How well do first-principles methods describe melilite-type K2CoV2O7?

Lattice constant c: calculated: DFT-r2SCAN 5.575 Å; PBE+U 5.718 Å | measured: 5.573 Å (powder X-ray diffraction)
Lattice constant a: calculated: PBE+U 8.578 Å; DFT-r2SCAN 8.42 Å | measured: 8.457 Å (powder X-ray diffraction)